Simulation summary

ZnCd₂Al₂Se₆ (P1, No. 1) by LDA (remark: doubtful: it includes the strain energy of another functional's geometry) → heat of formation -0.7 eV per atom
RbKAuAs (Ama2, No. 40) by BLYP (remark: doubtful) → directionally averaged hole effective mass (harmonic mean) 1.673 m_0
TeO₂ (tellurium dioxide) (Fdd2, No. 43) by HSE06 → theoretical band gap 4.5 eV [lab value: TeO2 (amorphous): optical gap = 3.44 eV]
CrRh (Pmma, No. 51) by r2SCAN (remark: without LO-TO splitting) → top zone-centre optical mode 259 cm⁻¹
Sr₂IrGa (R3m, No. 160) by HSE06 → density of states N(E) averaged over approximately EF ± 0.2 eV 0.575 states/eV per atom
MgZnO2 (R-3m) by LDA (remark: doubtful: it includes the strain energy of another functional's geometry) → total energy with respect to the P4/mmm structure 5.47 meV per atom
NaPS (P21/m) by r2SCAN → heat of formation -0.7 eV per atom
VAl₃ (vanadium trialuminide) (Pm3̄m, No. 221), P = 12 GPa by PBEsol → theoretical band gap 0.0 eV [lab value: VAl3 (I4/mmm) at ambient pressure: band gap = 0 eV (metallic, no gap)]
PtGeTe (Pmn21) by PET-MAD-S 1.6 (machine-learned potential) → Hill-averaged shear modulus GH 51.39 GPa, E_VRH 132.9 GPa, Poisson's ratio (Hill) 0.293, polycrystalline P-wave velocity 4.171 km s⁻¹, isotropic aggregate VS 2.256 km s⁻¹, Debye temperature from elastic constants 268.9 K
BiSbO4 (Cm) by r²SCAN+D3(BJ) → lowest optical-branch frequency at the BZ center (negative for an imaginary mode) 104.3 cm⁻¹, mean electronic dielectric constant ε∞ 4.414, mean long-wavelength refractive index 2.101
K₃Ag₃BiP (R3m, No. 160) by SevenNet-0 (machine-learned potential) → Hill-averaged shear modulus GH 6.07 GPa, E_VRH 16.19 GPa, ω_max(Γ) of the simulation cell 281.6 cm⁻¹, excess enthalpy over a mechanical mixture of R3̄m K₃Ag₃Bi₂ and R3̄m K₃Ag₃P₂ 19.04 meV per atom, Poisson's ratio (Hill) 0.334, polycrystalline P-wave velocity 2.317 km s⁻¹
HfCu₃SeS₃ (R3m, No. 160) by PET-MAD-S 1.6 (machine-learned potential) → Hill-averaged shear modulus GH 18.69 GPa, E_VRH 47.20 GPa, ω_max(Γ) of the simulation cell 382.3 cm⁻¹, excess enthalpy over a mechanical mixture of P4̄3m HfCu₃S₄ and P4̄3m HfCu₃Se₄ -6.257 meV per atom, Poisson's ratio (Hill) 0.263, polycrystalline P-wave velocity 3.327 km s⁻¹
MgBe₂SeS₂ (Cc, No. 9), uniaxial strain ε = +1.2% along [001] by HSE06 → theoretical band gap 3.8 eV
CsAg₂I₃ (Immm, No. 71) by r2SCAN → directionally averaged hole effective mass (harmonic mean) 0.640 m_0
MoVSe4 (P-6m2) by LDA+SOC → total magnetic moment per atom 0.1 μ_B/atom
Sc₂LuAlO₆ (R3̄, No. 148) by HSE06 → theoretical band gap 6.3 eV
GeC (germanium carbide) (R3m, No. 160) by PBEsol (remark: without LO-TO splitting) → top zone-centre optical mode 774 cm⁻¹
RhBr₃ (rhodium(III) bromide) (C2/m, No. 12), P = 2 GPa by LDA → lowest optical-branch frequency at the BZ center (negative for an imaginary mode) 74.57 cm⁻¹
La2IrRh (Fm-3m) by PET-OMat-S (machine-learned potential) → heat of formation -0.6 eV per atom
Pt2CoAl (P4/mmm) by HSE06 → bulk modulus B0 201 GPa
ordered AgScSe₀.₅S₀.₅Te (P1, No. 1), at the lattice parameters of Ag₂In₂SeSTe₂ by r2SCAN (remark: without LO-TO splitting) → top zone-centre optical mode 335 cm⁻¹
AlB2-type YB2 (P6/mmm) by LDA → ρλ product along [001] 14.12 10⁻¹⁶ Ω m²
AlB₂N₃ (P6₃mc, No. 186), P = 4 GPa by LDA → theoretical band gap 3.6 eV
Ni4AuCuSn2 (Amm2) by r²SCAN+rVV10 → mean atomic volume 14 Å³/atom
Ag₂ScF₅ (Immm, No. 71), P = 6 GPa by MACE-MPA-0 (machine-learned potential) → mean atomic volume 14 Å³/atom
SiS2 (Ibam) by r2SCAN → mean atomic volume 25 Å³/atom [lab value: SiS2 (I-42d): volume = 21.34 Å³/atom (diffraction)]
CdAlGaSe₃Te (P1, No. 1), +1.5% equibiaxial strain in (100) by r2SCAN → theoretical lowest direct bandgap 2.084 eV
ScBiO₄ (P2/c, No. 13) by PBEsol → Debye temperature from elastic constants 431.1 K
Sr₂GeO₄ (strontium orthogermanate) (P2₁/m, No. 11) by AM05 (remark: doubtful: it includes the strain energy of another functional's geometry) → total energy with respect to the P21/c structure 58.58 meV per atom
BaZnO₂ (barium zincate) (Cmcm, No. 63), P = 15 GPa by r2SCAN (remark: doubtful: two programs disagree under PBEsol) → longest Ba–neighbour distance in the first coordination sphere 2.661 Å
BeMgSnSiP₄ (I4̄, No. 82) by LDA → directionally averaged hole effective mass (harmonic mean) 0.296 m_0
Sc₆AgAuIn₄ (I4/mmm, No. 139) by PET-MAD-S 1.6 (machine-learned potential) → bulk modulus B0 70 GPa